Calculated properties

Within r2SCAN meta-GGA, Ni3AlSn [Pm] is found to have a net moment of 0.00 μB/atom.

Within r2SCAN meta-GGA, monoclinic TiBN2 [P21] is found to have an energy of formation of -1.57 eV/atom.

Within r²SCAN+rVV10, monoclinic Ir2VO7 [C2/c] is found to have a largest atomic moment of 0.84 μB, a magnetisation of 0.12 T, a size of the spin polarisation at Fermi level of 18 % and a lead of parallel spins over the best other order of 14 meV per magnetic atom.

tetragonal Fe4Ni4N [I4/mmm] was studied in r2SCAN meta-GGA, where its bulk modulus equals 195 GPa.

rhombohedral BaTiP2 [R-3m] was studied in r2SCAN meta-GGA, where its net moment equals 0.00 μB/atom.

tetragonal V7O8 [I-42m] (element: Li) was studied in the filling of voids (a learned potential's choice of filling), where its Li atoms taken up per formula unit equals 1.

orthorhombic CrIr2 [Cmcm] was studied in r2SCAN meta-GGA, where its density equals 17.67 g/cm³, its cohesive energy equals 6.15 eV/atom and its states at Fermi level equals 0.721 per eV per atom.

Within r2SCAN meta-GGA, the (110) face of orthorhombic MgAlVO4 [Imma] is found to have a surface energy of 1.53 J/m2.

monoclinic TiGeRuO6 [P21/c] was studied in r2SCAN meta-GGA, where its energy of formation equals -2.10 eV/atom.

orthorhombic ZrCoNi2P [Pmm2] was studied in r²SCAN+rVV10 (remark: the magnetic order is undecided), where its net moment equals 0.51 μB/atom.

allabogdanite (Fe2P) [Pnma] was studied in r2SCAN meta-GGA, where its volume equals 11.1 Å³/atom. Experiment gives Fe2P (P-62m) a volume of 11.46 Å³/atom (diffraction).

Within r²SCAN+U, orthorhombic BaTi2O4 [Pnma] is found to have a largest atomic moment of 0.68 μB, a magnetisation of 0.00 T and a lead of parallel spins over the best other order of -25 meV per magnetic atom.

orthorhombic elemental antimony [Imma] (non-spin-polarized) was studied in r²SCAN+rVV10, where its volume equals 30.4 Å³/atom. In experiments on Sb (R-3m), the volume is 30.20 Å³/atom (diffraction).

triclinic Mg3MoN4 [P-1] was studied in r2SCAN meta-GGA, where its energy of formation equals -0.69 eV/atom.

Within r2SCAN meta-GGA, tetragonal SrCuIn5 [P4bm] is found to have a volume of 25.3 Å³/atom.

BiMoO4 [C2/c] was studied in r2SCAN meta-GGA, where its density equals 7.56 g/cm³, its energy above competing phases equals 52 meV/atom, its cohesive energy equals 5.00 eV/atom and its states at Fermi level equals 0.24 per eV per atom.